hexagonal MnNiGe (P63/mmc) by r2SCAN → rigidity modulus 67 GPa, Young's modulus of elasticity 173 GPa
Zr4ON3 (Cmmm) by r2SCAN → rigidity modulus 129 GPa, Young's modulus of elasticity 328 GPa
iron aluminum silicide (Fe3Al2Si3) (P-1) by r2SCAN → rigidity modulus 132 GPa, Young's modulus of elasticity 321 GPa [experiment: shear modulus = 102 GPa (polycrystal, 98% dense, ultrasonic sound velocities), Young's modulus = 249 GPa (polycrystal, 98% dense, ultrasonic sound velocities)]
Zr3Pd (Cmcm) by r2SCAN → rigidity modulus 31 GPa, Young's modulus of elasticity 85 GPa
scandium thallium carbide (Sc9Tl3C2) (P-3m1) by r2SCAN+rVV10 → rigidity modulus 65 GPa, Young's modulus of elasticity 156 GPa
Ag16Cd8RhSi7O32 (P1) by r2SCAN → rigidity modulus 10 GPa, Young's modulus of elasticity 30 GPa
Ca3HgN (Pm-3m) by PBEsol → rigidity modulus 36 GPa, Young's modulus of elasticity 88 GPa
C15b GdMgNi4 by r2SCAN → rigidity modulus 61 GPa, Young's modulus of elasticity 159 GPa